Calculated properties

Q: What does PBEsol give for AlScInN3 [P3m1, No. 156]?
A: The hole mass (harmonic mean over directions) is 0.705 m_e.

Q: What does vdW-DF-cx give for NiIrRu2Si8 [R3m, No. 160] (under 5 GPa)?
A: The computed band gap is 0.00 eV.

Task: estimate the revPBE+D3(BJ) result for GaInP2 [P3m1, No. 156] (P3m1 ordering, 12% unlike pairs).
Answer: computed band gap 0.55 eV
In experiments on In0.5Ga0.5P (alloy), the band gap is 1.99 eV (13 K, direct).

Task: estimate the r2SCAN result for InAgCs2Br3Cl3 [Cmcm, No. 63].
Answer: electron effective mass 0.29 electron masses

Q: What does PBEsol give for TaW2N3 [P-6m2] (+2% uniaxial strain along [0001])?
A: The volume is 10.4 Å³ per atom.

Q: What does rev-vdW-DF2 give for GeSb2S4 [R3m, No. 160] (under biaxial strain of -0.75% in the (0001) plane)?
A: The lattice constant a is 3.834 Å, the lattice constant c is 38.02 Å, the density is 4.574 g/cm³, the mean distance to the nearest neighbour is 2.654 Å, the shortest distance from Sb to its first shell of neighbours is 2.657 Å and the longest distance from Sb to its first shell of neighbours is 2.908 Å.

Q: What does LDA give for alpha-Sn [Fd-3m]?
A: The shear modulus (Hill average) is 22.98 GPa, the Young's modulus (Hill average) is 58.90 GPa, the elastic constant C11 is 66.29 GPa, the elastic constant C12 is 34.17 GPa, the elastic constant C44 is 29.23 GPa and the Poisson's ratio (Hill average) is 0.281.
Measurements on Sn (Fd-3m) find a C11 of 69 GPa (cubic, single crystal), a C12 of 29.3 GPa (gray tin, 300 K) and a C44 of 36.2 GPa (semiconducting form). Measurements on Sn (I41/amd) find a Young's modulus of 44.3 GPa (298 K) and a Poisson's ratio of 0.34 (298 K). Measurements on Sn (β-Sn (white), I41/amd) find a shear modulus of 19.9 GPa.

Task: estimate the optB86b-vdW result for Cd4Ni3 [C2/m, No. 12].
Answer: computed band gap 0.00 eV

Q: What does MACE-MPA-0 (machine-learned potential) give for K6AuCuO2 [P-6m2]?
A: The volume is 32.6 Å³ per atom.

Q: What does PBE give for WC-type molybdenum phosphide?
A: The volume is 14.5 Å³ per atom.
When MoP (P-6m2) is measured, the volume is 14.35 Å³/atom (diffraction).

Task: estimate the PET-MAD-S 1.6 (machine-learned potential) result for Na4PNF2 [P3m1, No. 156].
Answer: lowest optical phonon at the zone centre (negative if imaginary) 16.92 cm⁻¹

Q: What does SCAN give for NbTaCN [Cm, No. 8] (remark: doubtful: it includes the strain energy of another functional's geometry)?
A: The formation energy is -0.80 eV per atom.

Task: estimate the PBE result for Ta2Se8I [I422, No. 97] (under biaxial strain of +0.8% in the (001) plane).
Answer: lattice constant a 9.847 Å, lattice constant c 12.96 Å, density 5.923 g/cm³, mean distance to the nearest neighbour 2.545 Å, shortest distance from I to its first shell of neighbours 3.352 Å and longest distance from I to its first shell of neighbours 3.352 Å
As measured, unstrained Ta2Se8I (I422) has a = 9.531, c = 12.824 Å (295 K).

Q: What does SevenNet-l3i5 (machine-learned potential) give for Al2GaScO6 [R32, No. 155] (R32 ordering, 25% unlike pairs)?
A: The energy relative to the R3 order is 8.282 meV/atom.

Task: estimate the LDA result for boron nitride (BN) [P-6m2, No. 187] (under biaxial strain of -1% in the (0001) plane).
Answer: energy relative to the unstrained cell 6.218 meV/atom and mean in-plane stress, positive in tension -11.70 GPa

Q: What does PET-OMat-S (machine-learned potential) give for NiCoSi4 [R-3m, No. 166]?
A: The volume is 13.0 Å³ per atom.

Q: What does LDA give for a 2D form of tin selenide (SnSe) (remark: doubtful)?
A: The ionization energy is 5.83 eV.

Task: estimate the PBE result for Ge2Si3 [R3m] (-2.4% biaxial strain in the (0001) plane).
Answer: strain normal to the (0001) plane 0.943 %

Task: estimate the PBEsol result for titanium orthosilicate (TiSiO4) [F-43m, No. 216].
Answer: electron effective mass 3.64 electron masses

Q: What does PBE give for InScN2 [R-3m, No. 166] (under biaxial strain of +1% in the (10-10) plane)?
A: The lattice constant a is 3.280 Å, the lattice constant c is 15.92 Å, the density is 6.258 g/cm³, the mean distance to the nearest neighbour is 2.281 Å, the shortest distance from Sc to its first shell of neighbours is 2.262 Å and the longest distance from Sc to its first shell of neighbours is 2.287 Å.

Task: estimate the PET-OMat-S (machine-learned potential) result for Cr2Sc [P63/mmc, No. 194].
Answer: lowest optical phonon at the zone centre (negative if imaginary) 114.2 cm⁻¹

Task: estimate the PBEsol result for CoCuC2 [Amm2].
Answer: density of states within about 0.2 eV of the Fermi level 0.710 states/eV per atom, mean Fermi velocity 2.410 10⁵ m/s and largest spin moment on one atom 0.000 μB

Q: What does PBE+D3(BJ) give for TiHf2S3Se3 [P3m1, No. 156]?
A: The lattice constant a is 3.591 Å, the lattice constant c is 17.51 Å, the density is 6.264 g/cm³, the mean distance to the nearest neighbour is 2.539 Å, the shortest distance from Ti to its first shell of neighbours is 2.433 Å and the longest distance from Ti to its first shell of neighbours is 2.594 Å.

Q: What does PBEsol give for In7Cu3Ni4 [P3m1, No. 156] (remark: doubtful)?
A: The volume is 19.1 Å³ per atom.

Task: estimate the MACE-MPA-0+D3(BJ) (machine-learned potential) result for SnGeSiN4 [P21/m, No. 11] (under biaxial strain of -2% in the (001) plane).
Answer: energy relative to the unstrained cell 8.023 meV/atom and mean in-plane stress, positive in tension -5.009 GPa

Task: estimate the PBEsol result for Ti2MgS2Se2 [C2/m, No. 12].
Answer: mean distance from the Mg site to its 6 nearest neighbours 2.594 Å

Q: What does HSE06 give for TiFeVO5 [Cm, No. 8]?
A: The computed band gap is 1.81 eV.

Q: What does PBEsol give for CaZrAs2 [R-3m]?
A: The density of states within about 0.2 eV of the Fermi level is 0.174 states/eV per atom and the mean Fermi velocity is 5.904 10⁵ m/s.

Task: estimate the PET-OMat-S (machine-learned potential) result for HfCaH6 [R-3m, No. 166].
Answer: lowest optical phonon at the zone centre (negative if imaginary) -535.3 cm⁻¹

Task: estimate the r2SCAN result for HfSr2GeO6 [Fm-3m, No. 225].
Answer: electron effective mass 0.90 electron masses

Q: What does PET-MAD-S 1.6 (machine-learned potential) give for Ga3AlP4 [P-43m, No. 215] (under biaxial strain of -1.2% in the (001) plane)?
A: The volume is 20.0 Å³ per atom.

Q: What does PBE give for MoW2Si6 [Fmmm, No. 69] (+1.6% strain applied along the [010] axis)?
A: The longest distance from Si to its first shell of neighbours is 2.680 Å and the mean transverse strain is -0.271 %.